| formula | symmetry | method | remark | result | measured |
|---|---|---|---|---|---|
| MgCoF4 | Cmmm, No. 65 | GGA-PBEsol | - | lattice constant a 6.548 Å; lattice constant b 6.578 Å; lattice constant c 3.115 Å; density 3.942 g/cm³; mean distance to the nearest neighbour 1.992 Å | - |
| IrCo | Pm, No. 6 | GGA-PBE | - | lattice constant a 4.571 Å; lattice constant b 2.667 Å; lattice constant c 6.365 Å; density 16.13 g/cm³; mean distance to the nearest neighbour 2.550 Å; β of the conventional cell 90.33 ° | - |
| Pb2BiTaO6 | Amm2, No. 38 | GGA-PBE | - | calculated band gap 1.56 eV | - |
| trigonal selenium | P3_221, No. 154 | DFT-LDA | without LO-TO splitting | highest zone-center phonon frequency 198 cm⁻¹ | highest zone-centre phonon 236 cm⁻¹ (chain-structured selenium, powder, Raman spectroscopy) |